* wurtzite BAs: revPBE calculated minimum direct band gap 2.308 eV [expt.: BAs (F-43m): smallest direct gap = 4.12 eV (298 K, ellipsometry)]
* Ge4SSe3 [Pm], ε_[100] = +3.6%, uniaxial: GW (G₀W₀@PBEsol) calculated minimum direct band gap 1.615 eV
* Ga2AlN3 [P3m1], +3% uniaxial strain along [11-20]: LDA calculated minimum direct band gap 2.322 eV [expt.: Ga2AlN3 (alloy, P63mc): band gap = 4.09 eV (film, photoluminescence peak)]
* In3PAs2 [P3m1]: HSE06 calculated minimum direct band gap 0.195 eV [expt.: In3PAs2 (alloy, F-43m): band gap = 0.7 eV (0 K, transmission edge and photoluminescence)]
* gamma-TeO2, biaxial ε∥ = -1.5%, (001) plane: PBE+D3(BJ) calculated minimum direct band gap 3.123 eV [expt.: unstrained TeO2 (alpha-TeO2 (paratellurite), P41212): smallest direct gap = 3.79 eV (powder, diffuse reflectance spectroscopy)]
* spinel MgGa2O4 [Fd-3m], +4.5% biaxial strain in the (001) plane: PBE0@PBE calculated minimum direct band gap 5.590 eV
* HgZn3S4 [P-4m2]: PBEsol calculated minimum direct band gap 1.099 eV
* YAlN2 [R3m]: PBEsol calculated minimum direct band gap 2.490 eV
* chalcopyrite MgSiN2 [I-42d]: LDA calculated minimum direct band gap 3.584 eV [expt.: MgSiN2 (Pna21): smallest direct gap = 6.35 eV (film, optical transmittance)]
* HfSnSi2O8 [P3]: HSE06@PBE calculated minimum direct band gap 5.162 eV
* GaAl2P3 [P3m1], constrained to the GaAl2As3 lattice: HSE06@PBE calculated minimum direct band gap 2.244 eV
* MoSeTe [P-3m1]: GW (G₀W₀@PBE) calculated minimum direct band gap 1.424 eV
* WMoSSe3 [P3m1], biaxial ε∥ = -2.25%, (0001) plane: PBE calculated minimum direct band gap 1.639 eV
* B2NP [R3m], +1% biaxial strain in the (0001) plane: GFN1-xTB (tight binding) calculated minimum direct band gap 1.135 eV
* SnGeSb4Te8, nanosheet: HSE06 calculated minimum direct band gap 1.097 eV
* cubic perovskite PbSnO3: PBE0 calculated minimum direct band gap 4.384 eV [expt.: PbSnO3 (Fd-3m): band gap = 2.8 eV (powder, UV-vis diffuse reflectance)]
* 2H-SiC [P63mc]: GW (G₀W₀@PBE) calculated minimum direct band gap 4.936 eV [expt.: SiC (cubic, F-43m): smallest direct gap = 6.0 eV (300 K)]
* In2GaAlAs4 [Pm], +3% biaxial strain in the (100) plane: HSE06 calculated minimum direct band gap 0.487 eV
* ScCl3 [R-3], constrained to the FeCl3 lattice: HSEsol calculated minimum direct band gap 4.996 eV
* AgLiS [Cmcm]: rSCAN calculated minimum direct band gap 2.559 eV
* Pb2SO5 [C2/m]: HSE06@PBE calculated minimum direct band gap 4.501 eV
* SiO2 [P2_12_12_1]: HSE06@PBE calculated minimum direct band gap 7.410 eV [expt.: SiO2 (P42/mnm): optical gap = 8.75 eV (single crystal, 290 K, optical absorption threshold)]
* Sr4Sb2O [I4/mmm], constrained to the Sr4As2O lattice: mBJ calculated minimum direct band gap 1.478 eV
* HfTiS4 [P-4m2], under 8 GPa: PBE calculated minimum direct band gap 0.354 eV